Task: estimate the r2SCAN result for ScIrGa3 (space group Pm-3m).
Answer: volume 16 Å³ per atom

Q: What does r2SCAN+rVV10 give for Zn(OH)2 (space group P-3m1)?
A: The volume is 8 Å³ per atom.
Measurements on Zn(OH)2 (P212121) find a volume of 10.66 Å³/atom (120 K, diffraction).

Q: What does r2SCAN give for YPS (space group Pnma)?
A: The volume is 20 Å³ per atom.

Task: estimate the PBE result for Y₂B₂Cl (space group P-6m2).
Answer: volume 16 Å³ per atom